Simulation summary

r2SCAN+rVV10 run on magnesium platinum oxide Mg2PtO4 (Imma) finished: theoretical density = 6.65 g/cm³, cohesive energy per atom = 5.06 eV atom⁻¹
r2SCAN+rVV10 run on actinium nickel palladium oxide Ac2NiPdO6 (R-3) finished: mean atomic volume = 12.6 Å^3/atom
r2SCANh run on AcPaO4 (R-3m) finished: theoretical minimum vertical gap between the valence and conduction bands = 4.77 eV, theoretical density = 9.76 g/cm³
HSE06 (with PBE's spin-orbit coupling added) run on lead protactinium oxide Pb3Pa2O8 (I4/mmm), gap: HSE06, wavelength: 589, thickness: 500 finished: theoretical difference between the minimum direct and fundamental band gaps including spin–orbit coupling = 0.27 eV
DFT-r2SCAN run on intermetallic LuAg4 (I4/m) finished: theoretical density = 10.82 g/cm³, E_compound − E_competing phases = -15 meV per atom, cohesive energy per atom = 3.36 eV atom⁻¹, N(EF) = 0.32 per eV per atom
DFT-r2SCAN run on lithium thallium cobalt sulfide LiTlCoS2 (Imma) finished: theoretical density = 5.45 g/cm³, E_compound − E_competing phases = 22 meV per atom, cohesive energy per atom = 3.63 eV atom⁻¹
DFT-r2SCAN run on rubidium nickel selenide Rb2Ni3Se4 (Fddd) finished: formation energy from the elements = -0.76 eV atom⁻¹
DFT-HSE06 run on S6NH3 (P1) finished: theoretical bandgap energy = 2.71 eV
PBE force theorem, Monte Carlo run on manganese fluoride MnF3 (R-3), transition: Curie finished: Curie temperature TC from force-theorem exchange parameters = 206 K
DFT-r2SCAN run on tungsten manganese boride WMn2B2 (Pmc2_1) finished: theoretical density = 10.61 g/cm³, E_compound − E_competing phases = 15 meV per atom, cohesive energy per atom = 5.75 eV atom⁻¹, N(EF) = 0.30 per eV per atom
r2SCAN+rVV10 run on gold scandium fluoride AuSc2F8 (C2/m) finished: theoretical bandgap energy = 1.53 eV
r2SCAN+U run on Mn5CCl6 (F-43m) finished: formation energy from the elements = -1.00 eV atom⁻¹
r2SCAN+U run on lithium cobalt oxide Li3Co4O7 (Cm) finished: net magnetic moment μ = 0.00 μB/atom
r2SCAN+U run on cobalt manganese fluoride CoMnF4 (Pm) finished: mean atomic volume = 11.6 Å^3/atom
DFT-r2SCAN run on MgSc2O4 (Fd-3m) finished: net magnetic moment μ = 0.00 μB/atom
PET-OMat, quasi-harmonic to first order, on a structure that the potential relaxed and DFT didn't run on intermetallic ScPtAl (Pnma) finished: MLIP-predicted CLTE at room temperature, averaged over the three axes = 8.7 ppm/K, Grüneisen γ (300 K, ML potential) = 1.43, (∂P/∂T)_V at room temperature from a machine-learned interatomic potential = 3.08 MPa/K, MLIP-predicted coefficient of thermal expansion αa at room temperature = 19.4 ppm/K, coefficient of thermal expansion in the b direction at room temperature calculated with a machine learning interatomic potential = 0.1 ppm/K, MLIP-predicted c-axis CTE at room temperature = 6.7 ppm/K
DFT-r2SCAN run on BaC2N2 (Pnma) finished: formation energy from the elements = -0.45 eV atom⁻¹ [experimental value: BaC2N2 (phase not stated): formation enthalpy = -47.9 kcal/mol (298 K)]
r2SCAN+rVV10 run on hafnium niobium telluride Hf2NbTe2 (I4/mmm) finished: net magnetic moment μ = 0.00 μB/atom
r2SCAN+rVV10 run on TaNBr (Pmmn) finished: net magnetic moment μ = 0.00 μB/atom
DFT-PBE run on dysprosium ruthenium silicide DyRuSi (Pnma) finished: mean atomic volume = 18.0 Å^3/atom
DFT-HSE06 run on copper tungsten oxide Cu2WO4 (Fmm2) finished: theoretical minimum vertical gap between the valence and conduction bands = 1.73 eV, theoretical density = 6.68 g/cm³ [experimental value: Cu2WO4 (P1): band gap = 1.97 eV (powder, diffuse reflectance)]
DFT-r2SCAN run on cadmium technetium oxide CdTc2O4 (Fd-3m) finished: formation energy from the elements = -1.22 eV atom⁻¹
r2SCAN+U run on calcium iron oxide Ca4FeO5 (C2/m) finished: theoretical density = 3.79 g/cm³
DD-r2SCANH with spin-orbit coupling run on rubidium yttrium oxide RbYO2 (R-3m) finished: Eg^dir − Eg (DD-r2SCANH) = 0.18 eV
DFT-PBE run on KSrP (P4/nmm) finished: theoretical density = 2.40 g/cm³, E_compound − E_competing phases = 1 meV per atom, cohesive energy per atom = 2.71 eV atom⁻¹
r2SCAN+rVV10 run on rocksalt LaSb (Fm-3m) finished: bulk modulus = 57 GPa, elastic shear modulus = 34 GPa, elastic modulus = 85 GPa [experimental value: bulk modulus = 71.5 GPa]
DFT-PBE run on vanadium cobalt boride VCoB3 (Cmcm) finished: net magnetic moment μ = 0.00 μB/atom
DFT-r2SCAN run on CsFe(CN)3 (R3m) finished: mean atomic volume = 15.6 Å^3/atom
DFT-PBE run on cesium cerium copper telluride CsCeCuTe3 (Cmcm) finished: mean atomic volume = 37.0 Å^3/atom
HSE06 with spin-orbit coupling run on cesium palladium antimonide Cs2PdSb2 (Cmcm) finished: theoretical bandgap energy = 1.29 eV
r2SCAN+rVV10 run on Pt3Tl2SeS3 (Cm) finished: K0 = 80 GPa
DFT-r2SCAN run on CoCs4O2I (Immm) finished: theoretical bandgap energy = 0.00 eV